First-principles data

triclinic Mn24Si8O32BrF15 in P1, triclinic by r²SCAN+U → average volume per atom 12 Å^3/atom
tetragonal CaNiN in P4_2/mmc, tetragonal by DFT (r2SCAN) → average volume per atom 15 Å^3/atom [experiment: volume 14.98 Å³/atom (diffraction)]
cubic TiTa63N64 in Fm-3m, cubic by DFT (r2SCAN) → average volume per atom 11 Å^3/atom
orthorhombic CaV3O5 in Cmcm, orthorhombic by DFT (r2SCAN) → average volume per atom 10 Å^3/atom